Calculations on CoCu in P3m1 (+0.75% biaxial strain in the (0001) plane) with PBE yield a total magnetic moment per atom of 0.80 μB/atom. With PBEsol, we obtain for ScInAl2O6 in P-3m1 a total (electronic + ionic) dielectric constant of 13.3. Calculations on TiSnSe4 in P2/m (under biaxial strain of -1% in the (100) plane) with LDA yield an atomic volume of 22.6 Å³/atom. With PBEsol, we obtain for Cd2CuO3 in Immm (+1% biaxial (100) strain at constant perpendicular cell length) a DOS near EF (about ±0.2 eV) of 0.142 states/eV per atom, a strain energy per atom of 2.871 meV atom⁻¹ and a mean in-plane stress σ∥ (positive = tensile) of 4.077 GPa. With PBE+D3(BJ), we obtain for calcium difluoride (CaF2) in Fm-3m (-1% uniaxial strain parallel to [001]) an atomic volume of 13.6 Å³/atom. When unstrained CaF2 (Fm-3m) is measured, the volume is 13.50 Å³/atom (100 K, diffraction). Calculations on marcasite-type osmium diphosphide with PBE0 yield a calculated Eg of 2.18 eV. In the lab, it shows a band gap of 1.2 eV (C18). With PET-OMat-S (machine-learned potential), we obtain for ScGaNb2O8 in C222 a min. optical phonon freq. at Γ (imag. as negative) of -90.79 cm⁻¹. Calculations on ordered In0.5Ga0.5Te in R3m with PBE+D3(BJ) yield an elastic modulus C44 of 12.68 GPa. Calculations on CsGeClI2 in Pmmm with PBE yield an electron effective mass m* of 0.78 m_0. With PBE, we obtain for diindium trioxide (In2O3) in Pnma (remark: doubtful: it includes the strain energy of another functional's geometry) an enthalpy of formation of -1.34 eV atom⁻¹. Experimentally, In2O3 (Ia-3) has a formation enthalpy of -221.3 kcal/mol (298 K). With PBE, we obtain for InB2N2P in Imm2 (remark: doubtful: it includes the strain energy of another functional's geometry) an enthalpy of formation of -0.57 eV atom⁻¹. Calculations on InGa2As3 in P3m1 with PBE0 yield a calculated Eg of 1.32 eV. With r2SCAN, we obtain for Cu2MgSiS4 in P-3m1 a DOS near EF (about ±0.2 eV) of 0.400 states/eV per atom. Calculations on Pb3Si in R3m with PET-MAD-S 1.6 (machine-learned potential) yield an isotropic shear modulus μ (Hill approximation) of 13.54 GPa, a Young's modulus (Voigt–Reuss–Hill average) of 36.34 GPa, an elastic modulus C11 of 56.86 GPa, an elastic modulus C12 of 30.47 GPa, an elastic modulus C13 of 26.78 GPa and an elastic modulus C33 of 63.70 GPa. Calculations on GeInGaS4 in I-4m2 with PBE yield a density ρ of 4.410 g cm⁻³, an avg. NN distance rNN of 2.487 Å, an a of 5.365 Å, a unit-cell edge length c of 10.08 Å and a ⟨dNN⟩ (In site, 6-fold coordination) of 2.632 Å. Calculations on ω-zirconium in P6/mmm with PBEsol yield a min. optical phonon freq. at Γ (imag. as negative) of 68.13 cm⁻¹. With SevenNet-0 (machine-learned potential), we obtain for Fe2Co2PtNi3 in Pmm2 (-0.8% uniaxial strain parallel to [100]) a strain energy per atom of 0.138 meV atom⁻¹ and a σ_uniaxial (tensile > 0) of -0.473 GPa. With r2SCAN, we obtain for PbMnO4 in P21/c a maximum spin magnetic moment on a single atom of 1.010 μ_B. With LDA+U, we obtain for NiPtF6 in R-3 (+1.5% biaxial strain in the (0001) plane) a total magnetic moment per atom of 0.25 μB/atom. Experimentally, unstrained NiPtF6 (LiSbF6 type, R-3) has a saturation moment per atom of 0.136 μB (4.2 K, magnetization vs 1/H). With PBEsol+D3, we obtain for Na4CaCS in P-6m2 (shear strain of +4.5% between the [11-20] and [0001] directions) (remark: doubtful) a DOS near EF (about ±0.2 eV) of 0.123 states/eV per atom. With PBEsol, we obtain for cubic dirubidium selenide a bulk modulus B of 16 GPa. With LDA, we obtain for Ti5Al2C3 MAX phase (under biaxial strain of -3% in the (0001) plane) a DOS near EF (about ±0.2 eV) of 0.371 states/eV per atom. Calculations on cotunnite (plumbous chloride) in Pnma (under biaxial strain of +3.6% in the (010) plane) with PBEsol yield a largest Pb–ligand distance in the first coordination shell of 3.185 Å and a (010) out-of-plane strain of -3.065 %. With PBEsol, we obtain for Cs2HgF4 in I4/mmm an atomic volume of 22.1 Å³/atom.